Calculated properties

We ran DFT-PBEsol on TiNbO4 (Cmmm) and found that its highest spin magnetic moment among all atomic sites is 0.176 μ_B. We ran DFT-PBEsol on a Fe substitutional on Ni (Fe_Ni) (site 3 of 3) in NiCu (P-6m2) (6.67% Fe) and found that its highest spin magnetic moment among all atomic sites is 2.655 μ_B. We ran DFT-r2SCAN on alpha-BFO and found that its highest spin magnetic moment among all atomic sites is 3.746 μ_B. In the lab, it shows an ordered moment of 3.75 μB (R3c, for Fe). When a neutral Al vacancy (site 3 of 5) in Al5PAs4 (Cm) (30-atom cell) is calculated with DFT-PBE, the highest spin magnetic moment among all atomic sites is 0.114 μ_B. When LiDyS2(11-20) surface (R-3m) (3.9 Å film) is calculated with DFT-PBE, the highest spin magnetic moment among all atomic sites is 4.766 μ_B. When a nanosheet of nickel(II) bromide (R-3m) (2 layers) is calculated with PBE+D3(BJ), the highest spin magnetic moment among all atomic sites is 1.369 μ_B. We ran DFT-PBEsol on the neutral As vacancy (V_As) in Al4P3As (P-4m2) (under +1.5% of biaxial strain in the (001) plane, 32-atom cell) and found that its highest spin magnetic moment among all atomic sites is 0.053 μ_B. We ran DFT-PBEsol on K4PtNi(11-20) surface (R-3m) (10.7 Å film) (remark: doubtful: the smearing may have much effect on the result) and found that its highest spin magnetic moment among all atomic sites is 0.340 μ_B and its spin polarisation in the vicinity of the Fermi level is -51.60 %. When HfTi2VO8 (Pm) is calculated with DFT-PBEsol, the highest spin magnetic moment among all atomic sites is 0.733 μ_B. We ran LAK on a vanadium substitutional on Sn (site 1 of 2) in Ba2SrSn3O9 (P4/mmm) (1 in 6) and found that its highest spin magnetic moment among all atomic sites is 0.976 μ_B. We ran PBEsol+U on brucite-type H2NiO2 (under +0.75% of biaxial strain in the (0001) plane) and found that its highest spin magnetic moment among all atomic sites is 1.721 μ_B. As measured, unstrained H2NiO2 (beta, brucite type, P-3m1) has an ordered moment of 2 μB (powder, for Ni, neutron diffraction). We ran DFT-HSE06 on a Br substitutional on S (Br_S) in WMoSTe3 (P3m1) (under +2.4% of biaxial strain in the (0001) plane (on the ordered crystal's own axes), 1 in 4) and found that its highest spin magnetic moment among all atomic sites is 1.045 μ_B. We ran DFT (LDA) on a nanosheet of RuFeCl6 (R3) (2 layers) and found that its highest spin magnetic moment among all atomic sites is 3.640 μ_B. We ran DFT-PBEsol on Bi2RuScO6 (R3) and found that its highest spin magnetic moment among all atomic sites is 0.742 μ_B. We ran DFT (LDA) on the (100) surface of CaMnO3 (Pnma) (5.3 Å film) (remark: not the ground state) and found that its highest spin magnetic moment among all atomic sites is 2.535 μ_B. When a (001) thin film of Zr2Ag (about 12 Å thick, with Ti for the outermost Zr) is calculated with DFT-PBEsol, the highest spin magnetic moment among all atomic sites is 1.213 μ_B. When MgNi2O4 (I41/a) is calculated with DFT-PBE, the highest spin magnetic moment among all atomic sites is 0.743 μ_B. When a Sb substitutional on W (Sb_W) in 2H-tungsten diselenide (P63/mmc) (1 in 8) is calculated with PBE+D3(BJ), the highest spin magnetic moment among all atomic sites is 0.181 μ_B. When silver chromium disulfide (R3m) (under -2% of biaxial strain in the (0001) plane) is calculated with PBE+U, the highest spin magnetic moment among all atomic sites is 3.177 μ_B. In the lab, unstrained AgCrS2 (R3m) shows an ordered moment of 2.66 μB (for Cr, 1.5 K, neutron powder diffraction). We ran DFT-PBEsol on a Cl substitutional on O (Cl_O) (site 2 of 3) in Te2GeO6 (P21/c) (1 in 24) (remark: doubtful) and found that its highest spin magnetic moment among all atomic sites is 0.121 μ_B. We ran WC on Li2VAlO4 (Pmmn) and found that its highest spin magnetic moment among all atomic sites is 1.727 μ_B. When CrBr3 (R-3) is calculated with LDA+U, the highest spin magnetic moment among all atomic sites is 3.070 μ_B. As measured, CrBr3 (R-3) has an ordered moment of 2.83 μB (rhombohedral BiI3 type, for Cr, polarized neutron diffraction). We ran DFT (LDA) on a nanosheet of H4FeMnO4 (P2/m) (1 layer) (remark: not the ground state) and found that its highest spin magnetic moment among all atomic sites is 4.108 μ_B. When a Sb substitutional on Se (Sb_Se) (site 1 of 6) in HfZrSnSe6 (P3m1) (1 in 24) is calculated with DFT-HSE06, the highest spin magnetic moment among all atomic sites is 0.241 μ_B. We ran rVV10 on a nanosheet of CdNiCl4 (C2/m) (1 layer) and found that its highest spin magnetic moment among all atomic sites is 1.478 μ_B. We ran PBE+D3(BJ) on copper(II) selenate (Cmcm) and found that its highest spin magnetic moment among all atomic sites is 0.651 μ_B. When CuSeO4 (Pnma) is measured, the ordered moment is 0.9 μB (for Cu, 7.2 K). When AuCrO2 (C2/m) is calculated with DFT-PBE, the highest spin magnetic moment among all atomic sites is 2.906 μ_B. When Ni2HfTiO6 (R3) is calculated with DFT-PBEsol, the highest spin magnetic moment among all atomic sites is 1.522 μ_B. We ran DFT-PBE on CeCu2Ge2 (I4/mmm) and found that its highest spin magnetic moment among all atomic sites is 0.620 μ_B. When it is measured, the ordered moment is 0.74 μB (ThCr2Si2 type, for Ce). When vanadium monoselenide(11-20) surface (P63/mmc) (7.3 Å film) is calculated with HSE03 (remark: not the ground state), the highest spin magnetic moment among all atomic sites is 2.548 μ_B. We ran DFT-PBEsol on lithium manganese(III) oxide (P2/c) and found that its highest spin magnetic moment among all atomic sites is 3.378 μ_B. As measured, LiMnO2 (Pmmn) has an ordered moment of 3.69 μB (for Mn, at 11 K, by neutron diffraction, on a powder). We ran PBE+D3 on MgCuO3 (R-3) and found that its highest spin magnetic moment among all atomic sites is 0.396 μ_B.